Calculated properties

formula, space group, case, theory, remark, result, measured
GaLaZn, P6_3/mmc, -, OFR2, doubtful: it includes the strain energy of another functional's geometry, formation energy -0.6 eV/atom, -
AlAs5Ga4, I-4, under biaxial strain of +0.5% in the (001) plane, PBEsol, -, volume 23 Å³/atom, -
MgPb3SSe2Te, C2/m, -, MACE-MPA-0 (machine-learned potential), without LO-TO splitting, highest zone-center phonon frequency 271 cm-1, -
Ag2Pd5Te, I4mm, -, optB88-vdW, -, density of states within about 0.2 eV of the Fermi level 0.468 states/eV per atom, -
Au4CuIn, F-43m, -, LDA, -, density of states within about 0.2 eV of the Fermi level 0.395 states/eV per atom, -
HgPb3Se4, P1, -, PBEsol, doubtful: the gap is so narrow that the bands may be inverted, mean electron effective mass 0.23 m_e, -
Al3InN2P2, P3m1, -, LAK, -, volume 17 Å³/atom, -
Ag3AlS4, Pc, -, HSE12s, -, density of states within about 0.4 eV of the Fermi level 0.468 states/eV per atom, -
Al3AsIn2P4, R3m, under biaxial strain of +1.6% in the (0001) plane, M08-HX, -, calculated band gap 3.6 eV, -
Ge2Ni2PdRh, P4mm, uniaxial strain ε = -0.75% along [100], r2SCAN, -, lattice constant c 6.250 Å; density 9.923 g/cm³; mean distance to the nearest neighbour 2.389 Å; shortest distance from Ge to its first shell of neighbours 2.360 Å; longest distance from Ge to its first shell of neighbours 2.604 Å; mean transverse strain 0.303 %, -
N4Ti3V2, C2/m, under an applied pressure of 12 GPa, SOGGA, -, density of states within about 0.2 eV of the Fermi level 0.267 states/eV per atom, -
ScAl4N5, Immm, -3.6% biaxial strain in the (001) plane, HSE06, -, calculated band gap 2.6 eV, "Sc0.20Al0.80N (wurtzite, P63mc): band gap 5.4 eV (film, optical absorption)"
Al5Ir2Ti, I4/mmm, -, r2SCAN, -, density 7.907 g/cm³; mean distance to the nearest neighbour 2.584 Å; lattice constant a 4.026 Å; lattice constant c 14.70 Å; mean distance from the Ir site to its 12 nearest neighbours 2.676 Å, -
Hg2PoTe, P4/mmm, +2% uniaxial strain along [110], PBEsol, -, volume 29 Å³/atom, -
Hg2Mg2Se5Zn, I-4m2, -, PET-MAD-S 1.6 (machine-learned potential), -, volume 27 Å³/atom, -
CoGe2Zr, P4/nmm, -, HSE06, doubtful: it includes the strain energy of another functional's geometry, formation energy -0.5 eV/atom, -
Hg2Mg3S4Se, R3m, +4.5% shear strain between [11-20] and [0001], SCAN+rVV10, -, mean electron effective mass 0.14 m_e, -
BaF6Os, R-3, -, WC, -, net magnetic moment 0.2 μB/atom, -
In4Ga2N3As3, P-4m2, -, PBEsol, -, density of states within about 0.4 eV of the Fermi level 0.184 states/eV per atom, -
FeGa4Al, I4/mcm, +3% uniaxial strain along [110], TASK, -, net magnetic moment 0.3 μB/atom, -
Se6SnZr2, P-31m, -, BEEF-vdW, -, volume 29 Å³/atom, -
CN4Si2, Aea2, uniaxial strain ε = +1% along [010], WC, -, calculated band gap 4.2 eV, -
MnSe5Ta, P2_1/m, "+1.5% strain along the [010] axis, no transverse cell relaxation", HSE12s, not the ground state, largest spin moment on one atom 4.274 μB, -
B2Ba2MnO6, R-3m, -, HSE06, not the ground state, largest spin moment on one atom 4.589 μB, -
Au3BiInSb, P2_1/m, -, MACE-MPA-0 (machine-learned potential), -, volume 24 Å³/atom, -
C2I4O2Pt2, C2/c, at 6 GPa, r2SCAN+D3(BJ), -, calculated smallest direct gap 1.544 eV, -
As2NiZr2, P6_3/mmc, -, r2SCAN, -, elastic constant C33 174.1 GPa; elastic constant C44 93.56 GPa; Poisson's ratio (Hill average) 0.284; longitudinal speed of sound in a polycrystal 5.758 km/s; transverse speed of sound in a polycrystal 3.161 km/s; elastic Debye temperature 403.9 K, -
Ge3P4Sn, Pm, -, r2SCAN+D3(BJ), -, density 4.181 g/cm³; mean distance to the nearest neighbour 2.363 Å, -
AgAu4Ba2Sb3, P-4m2, uniaxial strain ε = +2.25% along [110], optB88-vdW, -, density of states within about 0.2 eV of the Fermi level 0.286 states/eV per atom, -
Co7Ti, P-6m2, -, EAM (force field), -, elastic constant C44 55.87 GPa; Poisson's ratio (Hill average) 0.348; longitudinal speed of sound in a polycrystal 5.551 km/s; transverse speed of sound in a polycrystal 2.678 km/s; elastic Debye temperature 393.0 K, -
SrLa2S2F4, I4/mmm, -, HSEsol, -, calculated smallest direct gap 2.566 eV, -
Ba3CaHf2O8, P-3m1, -, HSE06, -, formation energy -3.2 eV/atom, -